First-principles data

With GGA-PBE, we obtain for GeSnO3 in Amm2 a volume of 13.8 Å3/atom.
With PET-OMat-S (machine-learned potential), we obtain for CdCuSb in F-43m a volume of 21.5 Å3/atom.
Calculations on ordered Ge0.5Si0.5O2 in P2/m with SevenNet-l3i5 (machine-learned potential) yield a volume of 8.8 Å3/atom.
Calculations on CuCo2O4 in R3m (+1% [0001] uniaxial strain) with GGA-PBEsol yield a volume of 9.3 Å3/atom.
Calculations on cubic SrSnO3 in Pm-3m with GGA-PBE yield a volume of 13.9 Å3/atom. As measured, SrSnO3 (Pnma) has a volume of 13.07 Å³/atom (diffraction).
With GGA-PBEsol, we obtain for spinel MgCo2O4 a volume of 9.5 Å3/atom.
With MACE-MPA-0 (machine-learned potential), we obtain for RuCoCu4Al6 in P2/m a volume of 13.8 Å3/atom.
With DFT-LDA, we obtain for Sr3CdIrO6 in R-3c ((0001) plane strained biaxially by -1.6%) a volume of 13.2 Å3/atom.
Calculations on L21 NbFe2Al ((001) plane strained biaxially by +0.75%) with PET-OMat-S (machine-learned potential) yield a volume of 13.1 Å3/atom.
With PET-OMAD-S (machine-learned potential), we obtain for Li3Al2Bi2 in C2/m ((100) plane strained biaxially by -2.4%) a volume of 22.2 Å3/atom.
Calculations on monoclinic Ga2O3 ((100) plane strained biaxially by +2%) with GGA-PBEsol yield a volume of 10.7 Å3/atom. Experimentally, unstrained Ga2O3 (C2/m) has a volume of 10.44 Å³/atom (273 K, diffraction).
With DFT-LDA, we obtain for rhombohedral BaTiO3 ((0001) plane strained biaxially by -0.8%) a volume of 12.2 Å3/atom. As measured, unstrained BaTiO3 (R3m) has a volume of 12.84 Å³/atom (diffraction).